{"formula": "HfZr2CN2", "sg": "#44", "xc": "PBEsol", "lattice constant a [Å]": 3.235, "lattice constant b [Å]": 4.567, "lattice constant c [Å]": 9.717, "density [g/cm³]": 9.277, "mean distance to the nearest neighbour [Å]": 2.274, "shortest distance from Hf to its first shell of neighbours [Å]": 2.257}
{"formula": "ordered PbHf0.5Zr0.5O3", "sg": "#160", "xc": "PBEsol", "lattice constant a [Å]": 5.837, "lattice constant c [Å]": 14.52, "density [g/cm³]": 9.071, "mean distance to the nearest neighbour [Å]": 2.107}
{"formula": "AuTe2Cl", "sg": "#63", "case": "at 1.5 GPa", "xc": "PBE", "lattice constant a [Å]": 4.089, "lattice constant b [Å]": 12.13, "lattice constant c [Å]": 8.699, "density [g/cm³]": 7.504, "mean distance to the nearest neighbour [Å]": 2.802, "shortest distance from Te to its first shell of neighbours [Å]": 2.705, "experimental value": "AuTe2Cl (Cmcm): a = 4.02, b = 11.867, c = 8.773 Å (diffraction, on the paper's own axes)"}
{"formula": "RuCoCu4Al6", "sg": "P2/m", "case": "at 3 GPa", "xc": "PBEsol", "lattice constant a [Å]": 4.859, "lattice constant b [Å]": 4.674, "lattice constant c [Å]": 7.003, "density [g/cm³]": 6.019, "mean distance to the nearest neighbour [Å]": 2.461, "shortest distance from Al to its first shell of neighbours [Å]": 2.353}